DFT results

AlGa2InO6 [R3], neutral Al vacancy (VAl), supercell size: 40 atoms; PBEsol; net spin moment of the cell 3 μB; largest spin moment on one atom 0.297 μB
In4NPAs2 [Cm]; PBE; shortest distance between two atoms 2.198 Å
MgZn2CdO4 [Pm]; PBEsol+D3 (remark: doubtful: it includes the strain energy of another functional's geometry); energy of formation -1.65 eV per atom
ZrW2 [I41/amd], neutral W-on-Zr antisite, under -2.4% of biaxial strain in the (001) plane, 24-atom cell; PBE; mean outward shift of the defect site's first shell of neighbours -0.017 Å; largest shift of a host atom 0.025 Å
alpha-GeSe, 2D form, 1L; rev-vdW-DF2; electron affinity 3.54 eV [expt.: GeSe (Pnma): electron affinity = 4.27 eV (ionisation energy less the band gap)]
SnGeSi4N8 [Pm], substitutional C on the N site (CN) (site 3 of 8), 1 of 16 replaced; HSE06@PBE (remark: doubtful); theoretical widest gap near the Fermi level 2.119 eV
orthorhombic PtSi [Pnma]; optB86b-vdW; density of states within about 0.2 eV of the Fermi level 0.232 states/eV per atom
ordered W0.5Mo0.5Si2 [Cmmm], (010) surface, 15.6-Å-thick slab; r2SCAN+rVV10; density of states within about 0.2 eV of the Fermi level 0.210 states/eV per atom
CdCl2 [R-3m], 2D form, 4-layer-thick film; PBE+D3(BJ); ionization potential 7.94 eV
PdSe2 [Pa-3], (100) surface, 12.4 Å film; PBE; density of states within about 0.2 eV of the Fermi level 0.465 states/eV per atom
tetragonal InAgS2, (110) surface, 6.2-Å-thick slab; PBEsol; mean distance to the nearest neighbour 2.426 Å; distance between the film's outermost nuclei 4.744 Å; shortest distance between two atoms 2.377 Å
SiS2 [Pa-3], (001) surface, 11.4-Å-thick slab; revPBE (remark: doubtful: the cells may differ in a second way, such as a distortion that only some of them made, so their differences needn't come from the stated change); ionization potential 5.21 eV
fluorite CaF2, neutral F vacancy (VF), 24-atom supercell, Ca-rich conditions; PBEsol; defect formation energy 0.68 eV
beta-WP2, (010) surface, 16.7-Å-thick slab; PBEsol; surface energy 1.72 J/m²
Pt2Mo-type Ni2V, (100) surface, 5.0-Å-thick slab; r²SCAN; density of states within about 0.2 eV of the Fermi level 1.309 states/eV per atom
CuLiBr2 [Pmn21], substitutional Cd on the Cu site (CdCu), Cd doping level: 25%; PBEsol; theoretical gap between filled and empty levels 0.000 eV
ordered Zr0.5Ti0.5Si [P21/m]; LDA; density of states within about 0.2 eV of the Fermi level 0.295 states/eV per atom
HfGeO4 [I41/a]; MACE-MPA-0 (machine-learned potential); volume 10.6 Å³ per atom [expt.: volume = 10.34 Å³/atom (diffraction)]
corundum-type In2S3; WC; volume 22.4 Å³ per atom [expt.: volume = 21.83 Å³/atom (diffraction)]
In, (0001) slab, around 14 angstroms thick, outermost indium swapped out for silver; PBEsol (remark: doubtful); density of states within about 0.2 eV of the Fermi level 0.328 states/eV per atom
MoWS3Se [Cm], 2D form, 2-layer-thick film; r2SCAN+D3(BJ) (remark: doubtful); electron affinity 4.60 eV
SnSi5C6 [R3]; PBEsol; lattice constant a 5.471 Å; lattice constant c 15.55 Å
CoCu [P-6m2], (11-20) surface, 7.4 Å film; SevenNet-l3i5 (machine-learned potential); surface energy 1.89 J/m²
Zn2MgS3 [P3m1], (11-20) surface, 7.7-Å-thick slab; LDA; electron affinity 3.30 eV
GaAl4As3Sb2 [Cm], Si substituting for Sb (site 1 of 2), 1 in 6; MACE-MPA-0 (machine-learned potential); substitution energy 0.71 eV
Al2GaNP2 [I-4m2], (100) surface, 7.3-Å-thick slab; r2SCAN+D3(BJ); theoretical band gap 1.26 eV
VNb2Ta3C3 [P3m1], substitutional Hf on the Nb site (Hf_Nb) (site 1 of 2), 1 of 8 replaced; PBEsol; lattice constant a 3.076 Å; lattice constant c 14.59 Å; mean distance from the doped site to its 3 nearest neighbours 2.230 Å; change in volume per atom 0.529 %
AlCuAg [Imm2], (100) surface, 7.6-Å-thick slab; r²SCAN; surface energy 1.42 J/m²
wurtzite MgTe [P63mc], (10-10) surface, 7.9 Å film; LDA; theoretical smallest direct gap 2.469 eV [expt.: bulk MgTe (β, wurtzite, P63mc): band gap = 3.49 eV (direct)]
Bi2Te2S [R-3m], 2D form, 1L; PBE0@PBE; electron affinity 3.99 eV
MgZn5O6 [P3m1], N substituting for O (site 1 of 6), 1 in 24; PBE; substitution energy 5.64 eV
YSc2In2N5 [C2/m], (110) surface, 9.4 Å film; PBE; surface energy 1.78 J/m²